Computed values

AgF5K2Rb2 (space group C2/m) was studied in r2SCAN (remark: without LO-TO splitting), where its top optical phonon equals 262 cm⁻¹.

LaGe5 (space group Immm) was studied in HSE06 (remark: without LO-TO splitting), where its top optical phonon equals 220 cm⁻¹.

AlAsSeSi (space group P3m1) (uniaxial [11-20] strain of -1%) was studied in PET-MAD-S 1.6+D3(BJ) (machine-learned potential) (remark: without LO-TO splitting), where its top optical phonon equals 494 cm⁻¹.

Within PBEsol, Ge2IrPt (space group Pmc21) (remark: without LO-TO splitting) is found to have a top optical phonon of 269 cm⁻¹.

CsCu4P3 (space group R-3m) was studied in MACE-MPA-0 (machine-learned potential) (remark: without LO-TO splitting), where its top optical phonon equals 303 cm⁻¹.

Mg2SnGeN4 (space group I-4) was studied in r2SCAN (remark: without LO-TO splitting), where its top optical phonon equals 711 cm⁻¹.

Within HSE06, Cu2SnS3 (dicopper tin trisulfide) (space group Imm2) (at a pressure of 12 GPa) (remark: without LO-TO splitting) is found to have a top optical phonon of 424 cm⁻¹.

Within PET-OMAD-S (machine-learned potential), Ge2STe (space group I-42d) (remark: without LO-TO splitting) is found to have a top optical phonon of 197 cm⁻¹.

IrSnSe4 (space group C2/m) (+1.6% biaxial strain in the (100) plane) was studied in rVV10 (remark: without LO-TO splitting), where its top optical phonon equals 196 cm⁻¹.

B19 PtTi (+2% biaxial strain parallel to (001)) was studied in PBEsol (remark: without LO-TO splitting), where its top optical phonon equals 237 cm⁻¹.

γ-indium monoselenide (applied [1-100]–[0001] shear of +3%) was studied in r2SCAN+D3(BJ) (remark: without LO-TO splitting), where its top optical phonon equals 228 cm⁻¹. Measurements on unstrained InSe (gamma (layered), R3m) find a highest zone-centre phonon of 227 cm⁻¹ (Raman).

HgS4SeZn4 (space group R3m) was studied in PET-OMAD-S (machine-learned potential) (remark: without LO-TO splitting), where its top optical phonon equals 332 cm⁻¹.

Nb2Ta2Zr (space group C2/m) was studied in r2SCAN (remark: without LO-TO splitting), where its top optical phonon equals 153 cm⁻¹.

Within r2SCAN, NaAlSe2 (space group C2/c) (+1.6% biaxial strain in the (001) plane) (remark: without LO-TO splitting) is found to have a top optical phonon of 425 cm⁻¹.

Within PET-OMat-S (machine-learned potential), CdSbScTe (space group R3m) (remark: without LO-TO splitting) is found to have a top optical phonon of 218 cm⁻¹.

Within PBEsol, CHf3N3Nb (space group Pmmm) (remark: without LO-TO splitting) is found to have a top optical phonon of 629 cm⁻¹.

CdLi2SSeSnTe2 (space group Cm) was studied in PET-MAD-S 1.6 (machine-learned potential) (remark: without LO-TO splitting), where its top optical phonon equals 375 cm⁻¹.

Ca2ZrTiO6 (space group C2/m) (on the lattice of Sr2ZrTiO6) was studied in r2SCAN (remark: without LO-TO splitting), where its top optical phonon equals 749 cm⁻¹.

Within rev-vdW-DF2, Nb3Te2 (space group I4/mmm) (+2% biaxial strain parallel to (001)) (remark: without LO-TO splitting) is found to have a top optical phonon of 257 cm⁻¹.

Al3Ga4N7 (space group R3m) was studied in r2SCAN (remark: without LO-TO splitting), where its top optical phonon equals 838 cm⁻¹.

Within PBEsol, As2BaSb (space group C2/m) (remark: without LO-TO splitting) is found to have a top optical phonon of 228 cm⁻¹.

NaRbSe (space group P4/nmm) was studied in vdW-DF-cx (remark: without LO-TO splitting), where its top optical phonon equals 194 cm⁻¹.

Ag4CaPd2 (space group I4/mmm) was studied in SOGGA (remark: without LO-TO splitting), where its top optical phonon equals 234 cm⁻¹.

Within r2SCAN, O8SiSn2Zr (space group Cmm2) (remark: without LO-TO splitting) is found to have a top optical phonon of 818 cm⁻¹.

Cu2ZnSnS4 (space group I-42m) was studied in PBEsol (remark: without LO-TO splitting), where its top optical phonon equals 343 cm⁻¹. Experiment gives Cu2ZnSnS4 (I-4) a highest zone-centre phonon of 352 cm⁻¹ (single crystal, polarised Raman scattering).

La2AgAl7 (space group P4mm) was studied in HSE06 (remark: without LO-TO splitting), where its top optical phonon equals 396 cm⁻¹.

SbSc2Se (space group P4/mmm) (lattice parameters set to In2SbSe values) was studied in HSE06 (remark: without LO-TO splitting), where its top optical phonon equals 201 cm⁻¹.

4H-silicon carbide (applied [0001]–[1-100] shear of +4.5%) was studied in PET-OMat-S (machine-learned potential) (remark: without LO-TO splitting), where its top optical phonon equals 901 cm⁻¹. When unstrained SiC (3-layer polytype, F-43m) is measured, the highest zone-centre phonon is 795 cm⁻¹ (Raman).

HfIrRhNi (space group Pmmm) was studied in SevenNet-l3i5 (machine-learned potential) (remark: without LO-TO splitting), where its top optical phonon equals 233 cm⁻¹.

Within PBEsol, InIr4Y (space group F-43m) (remark: without LO-TO splitting) is found to have a top optical phonon of 246 cm⁻¹.

Within r2SCAN, alpha-silver gallium oxide (applied [11-20]–[0001] shear of +1.5%) (remark: without LO-TO splitting) is found to have a top optical phonon of 670 cm⁻¹. Experiment gives unstrained AgGaO2 (3-layer polytype, R-3m) a highest zone-centre phonon of 674 cm⁻¹ (powder, Raman).

Ge2SbTl (space group I-42d) was studied in PBEsol (remark: without LO-TO splitting), where its top optical phonon equals 201 cm⁻¹.